PBE run on AsBrCd2, atomically thin sheet, +0.8% in-plane uniaxial strain perpendicular to the shortest lattice vector (remark: doubtful: the k-mesh, or the interpolation on it, may be too coarse) finished: min. Br–1NN distance = 2.886 angstrom, in-plane transverse strain = -0.685 %
B3LYP run on K3Sb (space group Fm-3m), at 2 GPa finished: calculated minimum vertical band gap = 2.908 eV; vs observed: K3Sb (hexagonal, Na3As type, P63/mmc): band gap = 1.1 eV (n-type)
PBEsol run on As2Pd (space group C2/c, no. 15) finished: mean atomic volume = 19.4 Å³/atom; vs observed: As2Pd (Pa-3): volume = 17.87 Å³/atom (diffraction)
PET-OMAD-S (machine-learned potential) run on NaHgSc2Te4 (space group P4/mmm) finished: mean atomic volume = 26.4 Å³/atom
PBE run on Al9FeHg3Si5 (space group P-62m, no. 189) finished: net spin moment = 0.00 μB/atom
PBE run on AlGaIn2N4 (space group P3m1, no. 156), at a pressure of 6 GPa finished: unit-cell parameter a = 3.321 angstrom, c-axis length = 10.95 angstrom, density = 6.074 g cm⁻³, average nearest-neighbor distance ⟨dNN⟩ = 1.968 angstrom, min. Al–1NN distance = 1.856 angstrom, maximum distance from Al to its first-shell neighbors = 1.989 angstrom
GFN1-xTB (tight binding) run on rutile O2Ti finished: energy relative to the Pnma phase = -125.0 meV per atom
PBE run on CHfN2Zr2 (space group P3m1, no. 156), at a pressure of 6 GPa finished: total density of states (TDOS) at EF = 0.308 states/eV per atom
PBEsol run on chalcopyrite CuInSe2 (space group I-42d, no. 122), at a pressure of 3 GPa finished: volumetric change = -4.202 %
r²SCAN run on AlGa (space group C2/m, no. 12), biaxially strained by +1% in the (001) plane finished: unit-cell parameter a = 9.722 angstrom, lattice parameter b = 2.952 angstrom, c-axis length = 4.766 angstrom, density = 4.794 g cm⁻³, average nearest-neighbor distance ⟨dNN⟩ = 2.794 angstrom, min. Al–1NN distance = 2.794 angstrom
MEAM (force field) run on L10 FeNi, Cmmm starting structure finished: energy relative to the P-6m2 phase = -53.16 meV per atom
PBE run on TlPbI3 (space group Pm-3m) finished: conduction-band effective mass = 0.17 m0
PBEsol run on CoMnNi2 (space group Pmmm, no. 47) finished: N(E) within ~0.4 eV of EF = 1.273 states/eV per atom, max. atomic spin moment ms = 2.735 μB
LDA run on Al2As2BiGa (space group P3m1, no. 156) finished: wavenumber of the lowest-lying optical phonon at the Brillouin zone centre (negative if imaginary) = 41.68 cm^-1
rev-vdW-DF2 run on MoPtS4 (space group P2/m, no. 10) finished: density = 6.251 g cm⁻³, average nearest-neighbor distance ⟨dNN⟩ = 2.415 angstrom, unit-cell parameter a = 5.245 angstrom, lattice parameter b = 3.405 angstrom, c-axis length = 6.237 angstrom, β angle of the conventional unit cell = 91.14 degrees
LDA run on TlNaI2 (space group P4/mmm), on the lattice of TlInI2 (remark: without LO-TO splitting) finished: highest phonon wavenumber at q = 0 (without LO–TO splitting) = 109 cm^-1
PBE run on Zn2As2O7 (space group C2/m), on the lattice of Zn2V2O7 finished: direction-averaged hole mass mh (harmonic mean) = 1.399 m0
PBE+D3(BJ) run on 1T-HfSe2 (space group P-3m1, no. 164) finished: unit-cell parameter a = 3.713 angstrom, c-axis length = 6.081 angstrom, density = 7.694 g cm⁻³, average nearest-neighbor distance ⟨dNN⟩ = 2.666 angstrom, d_min(Hf–any atom) = 2.666 angstrom; vs observed: a = 3.745, c = 6.16 Å (hexagonal), density = 7.46 g/cm³
r²SCAN run on Ba2HfRuO6 (space group P4/mmm), -0.8% biaxial strain in the (001) plane (remark: not the ground state) finished: net spin moment = 0.20 μB/atom
r2SCAN+rVV10 run on Si-XII (remark: doubtful) finished: G_Hill = 69.56 GPa, modulus of elasticity (Hill average) = 165.5 GPa, polycrystalline Poisson's ratio ν (Hill average) = 0.190, hardness (Vickers, empirical estimate) = 10.50 GPa, polycrystalline longitudinal sound velocity = 8.387 km/s, shear sound speed (polycrystalline) = 5.190 km/s; vs observed: Si (Fd-3m): microindentation hardness = 1150 kgf/mm², longitudinal speed of sound = 9 km/s (293 K); Si (amorphous): Poisson's ratio = 0.22 (298 K); Si (diamond, Fd-3m): shear modulus = 67 GPa (298 K, in the (111) plane), transverse speed of sound = 5845 m/s (298 K); Si (phase not stated): Young's modulus = 165 GPa (melt-infiltrated phase in composite matrix, nanoindentation)
PBE run on PdNiGe2 (space group P21/c) finished: unit-cell parameter a = 7.054 angstrom, lattice parameter b = 5.605 angstrom, c-axis length = 7.054 angstrom, density = 8.442 g cm⁻³, average nearest-neighbor distance ⟨dNN⟩ = 2.433 angstrom, β angle of the conventional unit cell = 118.9 degrees
PBEsol run on CdMg3O6Zn2 (space group Cm, no. 8), ε_[010] = +1.5%, uniaxial finished: maximum distance from Zn to its first-shell neighbors = 2.009 angstrom, average lateral strain = -0.558 %
r²SCAN run on HfTa2ZrSi4 (space group Pmm2), +2% biaxial strain in the (001) plane finished: N(E) within ~0.2 eV of EF = 0.385 states/eV per atom, average in-plane stress (tensile positive) = 4.358 GPa
PBEsol run on GeI2, sheet finished: EA = 3.74 eV